First-principles data

Zr3CN2 in Immm, (010) surface, 9.3 Å film by SevenNet-0 (machine-learned potential) => γ_surf 1.31 J m⁻²
WMoS2O2 in Cmmm, no. 65 by DFT (r2SCAN) => density 7.232 g/cc, mean NN distance 2.140 angstrom, unit-cell edge length a 6.844 angstrom, b 8.372 angstrom, c 3.013 angstrom, average nearest-neighbor distance around O (CN = 3) 2.043 angstrom
MgZnGe2O6 in R3, Ga substituting for Zn, 1 in 4 by DFT (PBE) => unit-cell edge length a 5.054 angstrom, c 14.02 angstrom, average distance from the impurity site to the 3 nearest atoms 1.975 angstrom, relative change in volume per atom 1.176 %
Sc6MgCdC2 in Fm-3m, no. 225 by DFT (PBEsol) => Hill-averaged shear modulus GH 47.51 GPa, Hill Young's modulus EH 121.9 GPa, maximum zone-centre vibrational frequency of the computational cell 472.2 cm-1, mixing enthalpy with respect to Pm-3m Sc3CdC and Pm-3m Sc3MgC 6.280 meV per atom
γ-InSe in R3m, neutral Se vacancy (site 1 of 2), 28-atom cell by HSE06@PBE => calculated max. energy gap near EF 1.142 eV, calculated HOMO-LUMO gap 1.142 eV [experimental value: undoped InSe (R3m): band gap 1.26 eV (300 K, Photoluminescence)]
ZrP2 (010) surface in Pnma, no. 62, 7.0 Å film by DFT (PBEsol) => mean NN distance 2.434 angstrom, film thickness (nucleus to nucleus) 5.500 angstrom, minimum distance between any two atoms 2.268 angstrom
delta′-NbN in P63/mmc, (10-10) surface, 7.8 Å film by r2SCAN+rVV10 => near-Fermi-level density of states (DOS, window half-width ≈ 0.2 eV) 0.402 states/eV per atom
RbNaClI (110) surface in P4mm, no. 99, 12.9 Å film by SCAN (remark: doubtful: it includes the strain energy of another functional's geometry) => γ_surf 0.13 J m⁻²
Hf2S3Se, sheet by hybrid DFT (HSE06) => VBM depth below vacuum 6.65 eV
HfTiO4 (100) surface in I-4m2, no. 119, 5.8 Å film by HSEsol => VBM depth below vacuum 7.73 eV
In2Ga3P5 (100) surface in Imm2, no. 44, 8.0 Å film by PBE+D3(BJ) => VBM depth below vacuum 5.36 eV
α-V2O5, point defect Vac_V^0, 28-atom cell by PBE+D3(BJ) => total magnetic moment per cell 3.003 μB
InGaAsSb in R3m, (11-20) surface, 8.8 Å film by DFT (PBE) => γ_surf 0.43 J m⁻²
Fe2CuNi in P4/mmm, no. 123 by EAM (force field) => volume 11.6 Å^3/atom
Pt2Mo-type VNi2 (001) surface in Immm, no. 71, 7.5 Å film by DFT (r2SCAN) => near-Fermi-level density of states (DOS, window half-width ≈ 0.2 eV) 1.359 states/eV per atom
Pb3Sn, thin (0001)-oriented layer, about 11 Å thick, with In for the outermost Pb by DFT (PBEsol) => mean NN distance 3.342 angstrom, thickness d from the bottommost to the topmost atom 8.250 angstrom, nearest-neighbor distance between a substituted site and the rest of the film 3.375 angstrom